Simulation summary

According to rigid-ion Morse (force field), Mg2Zn5O7 (space group R3m) (at 8 GPa) has a V/N of 11 A^3/atom.
According to DFT-PBE, cubic perovskite calcium titanate (-1% biaxial strain in the (001) plane) has a strain energy per atom of 2.977 meV atom⁻¹ and a half-trace of the in-plane stress tensor (compression negative) of -3.972 GPa.
At the PET-OMAD-S (machine-learned potential) level, Cd2HgS2Se (space group Imm2, No. 44) shows a lowest Γ-point phonon frequency excluding acoustic modes (imaginary reported as negative) of 27.15 cm-1.
At the DFT-PBEsol level, Al2O3 (aluminum oxide) (space group R3m, No. 160) shows a G_VRH of 111.5 GPa, a VRH Young's modulus of 286.7 GPa, a total energy with respect to the C2/m structure of 71.66 meV atom⁻¹, a Poisson's ratio (Hill) of 0.286 and a longitudinal sound velocity vl (polycrystalline) of 10.01 km s⁻¹. In the lab, Al2O3 (phase not stated) shows a Young's modulus of 380 GPa (fiber), a Poisson's ratio of 0.22 (ceramic, 99% Al2O3) and a longitudinal speed of sound of 10.52 km/s (approximate). In the lab, Al2O3 (α (corundum), R-3c) shows a shear modulus of 152 GPa (ceramic, 99.5% alumina, 3.87 g/cm3).
At the DFT (r2SCAN) level, BeCd3S2Se2 (space group P3m1, No. 156) (remark: doubtful: it includes the strain energy of another functional's geometry) shows a formation energy from the elements of -0.8 eV per atom.
According to PET-OMat-S (machine-learned potential), LiMnRhO4 (space group Imma) (-2% uniaxial strain along [100]) has a V/N of 11 A^3/atom.
At the DFT-PBE level, MnTe (manganese telluride) (space group P6_3/mmc, No. 194) (at 3 GPa) shows a magnetization M of 0.0 μ_B/atom.
At the DFT-PBE level, alpha-LiAlO2 (space group R-3m) (-0.5% uniaxial strain along [0001]) shows a V/N of 8 A^3/atom. When unstrained LiAlO2 (P41212) is measured, the volume is 10.43 Å³/atom (345 K, diffraction).
At the DFT-PBEsol level, TaC (tantalum carbide) (space group Fm-3m, No. 225) (on the lattice of ZrC) shows a calculated electronic band gap of 0.0 eV.
At the PET-OMat-S (machine-learned potential) level, HfZr2NbO8 (space group Pmm2, No. 25) shows a bulk modulus of 167 GPa.
At the SevenNet-l3i5 (machine-learned potential) level, RuCoPdSi6 (space group Imm2, No. 44) (remark: doubtful: it relaxed to a cell whose proportions differ from the given one's by over 8%) shows a formation energy from the elements of -0.4 eV per atom.
According to DFT-PBEsol, a 2D slab of GeSiO3 has a conduction band minimum below the vacuum level of 1.6 eV.
At the Stillinger-Weber (force field) level, ordered CdSe0.25Te0.75 (space group R3m, No. 160) shows a V/N of 32 A^3/atom.
According to DFT-PBEsol, TaWMoN3 (space group P3m1, No. 156) (+2% biaxial strain in the (0001) plane, other dimensions held) has an electronic DOS in a window of about ±0.2 eV centered on the Fermi energy of 0.512 states/eV per atom.
At the DFT-PBE level, SrSbO3 (space group Pm-3m, No. 221) shows a V/N of 15 A^3/atom.
According to DFT-PBEsol, Zn6Te5O (space group P31m, No. 157) has a V/N of 24 A^3/atom.